First-principles data

vdW-DF2 gives yellow-phase cesium tin triiodide (Pnma) a V/N of 48.7 Å^3/atom. Experiment gives CsSnI3 (Pnma) a volume of 43.59 Å³/atom (300 K, diffraction). LAK gives RbCuZrSe3 (Cmcm) a V/N of 26.3 Å^3/atom. revPBE predicts that C15 ZrMo2 (Fd-3m) has an elastic stiffness coefficient c33 of 249 GPa, an elastic stiffness coefficient c44 of 63.3 GPa and an elastic stiffness coefficient c66 of 63.3 GPa. r2SCAN+D4 gives B3 magnesium sulphide an a of 5.643 Å. When it is measured, a = 5.62 Å (zincblende). rVV10 gives rock-salt HfC (Fm-3m) an a of 4.682 Å. As measured, HfC (Fm-3m) has a = 4.648 Å (B1). optB86b-vdW predicts that B27 iron monoboride has a spin moment of iron of 1.18 μB. In experiments on FeB (Pnma), the ordered moment is 1.1 μB (for Fe, 4 K, magnetisation). PBE0 gives orthorhombic lithium nickel phosphate (Pnma) a computed band gap of 6.31 eV. As measured, LiNiPO4 (Pnma) has an optical gap of 5.1 eV (powder, main absorption edge in diffuse reflectance). r2SCAN+rVV10 predicts that tetragonal bismuthyl chloride has a cohesion energy of 3.74 eV atom⁻¹.